Simulation summary

HSE06 hybrid DFT run on rhombohedral BiRbSeTe (R3m) (remark: doubtful) finished: direction-averaged hole mass mh (harmonic mean) = 1.271 m0
SevenNet-0 (machine-learned potential) run on triclinic AlGaCdSSe₃ (P1) finished: frequency of the lowest Γ-point optical mode (negative values denote imaginary frequencies) = 60.01 cm⁻¹
rev-vdW-DF2 run on tetragonal CdNi₆Ta (P4/mmm) finished: D(E) averaged from about 0.2 eV below to about 0.2 eV above EF = 0.886 states/eV per atom
HSE12 run on monoclinic AgYSe₂ (C2/m), +1% biaxial strain in the (010) plane, other dimensions held finished: calculated energy gap = 2.99 eV
HSE06+D3(BJ) run on monoclinic Ga₅InTe₃Se₃ (Cm), +2% uniaxial strain along [010], other dimensions held finished: calculated energy gap = 1.46 eV
DFT-LDA run on Ag2CuPS4 (I-4) finished: direction-averaged hole mass mh (harmonic mean) = 0.777 m0
r2SCAN meta-GGA run on CuNbO3 (C2/m), +3% biaxial strain in the (100) plane finished: average volume per atom = 14.4 Å3/atom; vs experimental value: unstrained CuNbO3 (C2/m): volume = 13.54 Å³/atom (diffraction)
DFT (PBEsol) run on orthorhombic InCo₂B₂ (Cmmm) finished: aggregate shear-wave velocity VS = 2.712 km s⁻¹, θD from the mean sound velocity = 421.0 K
MS0 run on Rb3AgBr2 (I4/mmm) finished: average volume per atom = 44.2 Å3/atom
optB88-vdW run on tetragonal MnIrCaSi₂ (I4̄m2) finished: calculated energy gap = 0.00 eV
DFT (PBEsol) run on tetragonal SnCeMg (I4/mmm), +2% biaxial strain in the (100) plane finished: average volume per atom = 26.9 Å3/atom
TASK run on tetragonal NiCoTe₂O₂ (P4mm), +2.4% biaxial strain in the (001) plane finished: magnetic moment = 0.61 Bohr magnetons per atom
r2SCAN meta-GGA run on tetragonal Ir₃Ru₃MoTi (P4mm) finished: bulk resistivity at room temperature = 19.0 μΩ-cm
v2-sregTM run on orthorhombic Pr₂LiS₃H (Immm) finished: magnetic moment = 0.57 Bohr magnetons per atom
r2SCAN meta-GGA run on trigonal RbGeO₆I (P312) finished: average volume per atom = 15.7 Å3/atom
HSE06 hybrid DFT run on orthorhombic PbSiGe₂ (Pmm2) finished: D(E) averaged from about 0.2 eV below to about 0.2 eV above EF = 0.021 states/eV per atom, VRH shear modulus G = 40.61 GPa, Hill-averaged Young's modulus = 99.15 GPa, Poisson's ratio (Hill) = 0.221, speed of sound (longitudinal, polycrystalline) = 4.325 km s⁻¹, aggregate shear-wave velocity VS = 2.588 km s⁻¹
DFT-LDA run on tetragonal ordered Cs₀.₅Na₀.₅MgAs (P4mm) finished: electron band mass = 0.13 m0
HSE06 hybrid DFT run on monoclinic ordered Sc₀.₅Al₀.₂₅Ga₀.₂₅N (C2/m) finished: calculated minimum direct band gap = 2.813 eV
HSE06 hybrid DFT run on tetragonal MoFr₂OI₅ (I4mm), -1.5% uniaxial strain along [110] (remark: not the ground state) finished: average volume per atom = 45.3 Å3/atom
r2SCAN meta-GGA run on ringwoodite (Mg₂SiO₄), +3% biaxial strain in the (110) plane finished: strain energy = 20.64 meV/atom, mean in-plane stress σ∥ (positive = tensile) = 11.28 GPa
DFT (PBEsol) run on tetragonal Sn₂MgS₃ (I4/mmm) (remark: doubtful: the gap is so narrow that the bands may be inverted) finished: direction-averaged hole mass mh (harmonic mean) = 0.114 m0
r2SCAN+SOC run on tetragonal ZrGeSb (P4/nmm), +2% uniaxial strain along [001] finished: D(E) averaged from about 0.2 eV below to about 0.2 eV above EF = 0.334 states/eV per atom, strain energy = 4.844 meV/atom, σ (uniaxial, tension positive) = 3.606 GPa
HSE03 run on orthorhombic AgTi (Pmma), +2.4% biaxial strain in the (010) plane (remark: doubtful) finished: strain energy = 11.18 meV/atom
vdW-DF3-opt1 run on HfZrRu2Sb2 (P-4m2), +1.2% uniaxial strain along [110] finished: D(E) averaged from about 0.2 eV below to about 0.2 eV above EF = 1.319 states/eV per atom, strain energy = 1.278 meV/atom, σ (uniaxial, tension positive) = 1.739 GPa